Simulation summary

Within GFN1-xTB (tight binding), ordered Si$_{0.5}$Sn$_{0.5}$ [#164] is found to have an average volume per atom of 26.4 Å3/atom.
In experiments on CuBr (P63mc), the volume is 23.77 Å³/atom (diffraction). beta-copper(I) bromide was studied in PET-OMAD-S (machine-learned potential), where its average volume per atom equals 21.8 Å3/atom.
Within DFT-PBEsol, GaTl$_2$ScSe$_4$ [#10] is found to have a cell parameter a of 6.786 Å, a b-axis lattice constant of 3.836 Å, a length of lattice vector c of 7.569 Å, a D$_{calc}$ of 7.075 g/cm^3, an average nearest-neighbour interatomic distance of 2.791 Å and a β (conventional cell) of 90.69 deg.
As measured, unstrained BaTiO3 (Pm-3m) has a volume of 12.86 Å³/atom (diffraction). cubic BaTiO3 [Pm-3m] (-1.2% biaxial strain in the (001) plane) was studied in rigid-ion Morse (force field), where its average volume per atom equals 12.7 Å3/atom.
Ru3NiPt2Al6 [Cmmm] was studied in DFT-PBEsol, where its ΔH$_f$ equals -0.84 eV per atom.
Within DFT-PBE, AlIn$_2$AsSb$_2$ [#6] is found to have an average volume per atom of 31.9 Å3/atom.
Within DFT (r2SCAN), O3-potassium chromium disulfide (alternating spin-up and spin-down (10-11) planes) is found to have a magnetic moment of 0.00 Bohr magnetons per atom.
beryllium hydride [#152] was studied in DFT-PBE (remark: without LO-TO splitting), where its highest Γ-point phonon frequency equals 2053 cm^-1.
CoMn [#187] (-3% [0001] uniaxial strain) was studied in PET-MAD-S 1.6 (machine-learned potential), where its strain energy E$_s$ equals 11.90 meV per atom and its uniaxial stress (tension positive) equals -12.58 GPa.
ZnMg$_2$O$_3$ [#164] (+1% [0001] uniaxial strain) was studied in DFT-PBE (remark: without LO-TO splitting), where its highest Γ-point phonon frequency equals 597 cm^-1.
Within r2SCAN+rVV10, rock-salt sodium bromide (-1.2% biaxial strain parallel to (001)) is found to have a strain energy E$_s$ of 1.727 meV per atom and a mean in-plane stress σ$_∥$ (positive = tensile) of -0.774 GPa.
Within HSE06@PBE, AgAsO$_2$ [#5] (+1% [001] uniaxial strain) is found to have a calculated E$_{gap}$ of 3.56 eV.